defect chalcopyrite HgAl2S4: theory against experiment

Density. Calculations give 4.21 g/cm³ with HSE06+D3, 4.12 g/cm³ with HSEsol, 3.88 g/cm³ with DFT (PBE), 4.06 g/cm³ with r2SCAN+D4, 4.104 g/cm³ with DFT (PBEsol), 3.99 g/cm³ with r2SCAN meta-GGA, 4.07 g/cm³ with r2SCAN+rVV10 and 3.98 g/cm³ with HSE06 hybrid DFT. Measurements give 4.11 g/cm³ (tetragonal, chalcopyrite type, X-ray density), 4 g/cm³ and 4.08 g/cm³ (defect chalcopyrite, 298 K).

Lattice constant a. Calculations give 5.508 Å with DFT (PBEsol) and 5.58 Å with r2SCAN meta-GGA. Measurements give 5.488 Å, 5.47 Å (defect chalcopyrite, 298 K) and 5.506 Å (tetragonal, chalcopyrite type).

Lattice constant c. Calculations give 10.23 Å with r2SCAN meta-GGA and 10.21 Å with DFT (PBEsol). Measurements give 10.26 Å (tetragonal, chalcopyrite type).